When an atomically thin sheet of Pb2SSe (+1% biaxial strain in its plane) is calculated with LDA, the ionisation energy is 4.65 eV.

When Ba2Ta2O7 [Fd-3m] is calculated with revPBE (remark: doubtful: it includes the strain energy of another functional's geometry), the ΔHf is -2.85 eV/atom.

When Fe6As2P [Imm2, no. 44] is calculated with PBE, the a-axis length is 6.590 Å, the lattice parameter b is 10.45 Å and the c-axis length is 6.235 Å.

We ran rev-vdW-DF2 on LiPO2 [P4mm, no. 99] and found that its me* is 0.55 mₑ.

When Cr2Au6O8BrCl [P4mm, no. 99] is calculated with LDA, the cell volume per atom is 17.0 Å³/atom.

When ScTi6Mo [P-6m2] is calculated with PBEsol, the N(E) within ~0.2 eV of EF is 1.334 states/eV per atom.

We ran PBE on Ruddlesden-Popper HfSr2O4 [I4/mmm, no. 139] (at 4 GPa) (remark: without LO-TO splitting) and found that its highest-frequency Γ mode without LO–TO splitting is 629 cm-1.

We ran PET-OMat-S (machine-learned potential) on LaYO3 [P-3m1] (-1.5% biaxial strain in the (0001) plane) and found that its strain-induced change in total energy is 5.409 meV atom⁻¹ and its ⟨σ∥⟩ (tension positive) is -3.835 GPa.

When Mn3GeO4 [Cm, no. 8] (+2% uniaxial strain along [010]) is calculated with rev-vdW-DF2, the N(E) within ~0.2 eV of EF is 0.455 states/eV per atom, the near-EF spin polarization is 2.50 %, the maximum site-projected spin moment is 4.210 Bohr magnetons, the strain-induced change in total energy is 1.522 meV atom⁻¹ and the uniaxial tensile stress (negative in compression) is 2.115 GPa.

When wurtzite SiGe [P6_3mc, no. 186] (-3.6% uniaxial strain along [0001]) is calculated with PBE, the average transverse strain is 0.537 %.

When hafnium nitride [P6_3/mmc, no. 194] is calculated with MS2, the cell volume per atom is 11.4 Å³/atom. In the lab, HfN (Fm-3m) shows a volume of 11.53 Å³/atom (diffraction).

We ran HSEsol on an atomically thin sheet of hafnium nitride iodide and found that its computed Eg (direct) is 2.942 eV.

When Ti4GeSi7 [C2, no. 5] is calculated with SevenNet-0 (machine-learned potential), the cell volume per atom is 14.5 Å³/atom.

We ran PBE on 2H-SiC [P63mc] (-0.75% biaxial strain in the (0001) plane) and found that its computed electronic band gap is 2.21 eV. As measured, unstrained SiC (2H, P63mc) has a band gap of 3.2 eV.

When PtPd4Fe5 [P4/mmm, no. 123] is calculated with PBEsol, the cell volume per atom is 13.3 Å³/atom.

We ran HSE06@PBE on GaB5N3Sb3 [C2, no. 5] (at 3 GPa) and found that its computed Eg (direct) is 0.858 eV.

We ran PBE on Ge3Si3N8 [R3] (remark: doubtful: it includes the strain energy of another functional's geometry) and found that its ΔHf is -0.41 eV/atom.

When InBiO2Se [P2/m, no. 10] (at 10 GPa) is calculated with PBE, the cell volume per atom is 18.1 Å³/atom.

When β-Ga2O3 [C2/m] (+1.2% biaxial strain in the (001) plane) is calculated with PBEsol, the cell volume per atom is 10.7 Å³/atom. Experiment gives unstrained Ga2O3 (C2/m) a volume of 10.44 Å³/atom (273 K, diffraction).

When Li3NaC2O6 [C2/m, no. 12] (at 12 GPa) is calculated with PBE, the me* is 1.78 mₑ.

When HgSnAsBi [R3m] is calculated with PBE, the N(E) within ~0.2 eV of EF is 0.439 states/eV per atom.

We ran SCAN on lithium fluoride and found that its computed electronic band gap is 10.37 eV. In experiments on it, the band gap is 14.2 eV (single crystal, direct).

When ScCu2InO4 [C2/m] (+2% uniaxial strain along [001]) is calculated with SevenNet-l3i5 (machine-learned potential), the strain-induced change in total energy is 1.895 meV atom⁻¹ and the uniaxial tensile stress (negative in compression) is 2.232 GPa.

We ran PBEsol on NbTaLi2O6 [Pmm2, no. 25] (remark: doubtful) and found that its direction-averaged hole mass mh (harmonic mean) is 1.652 mₑ.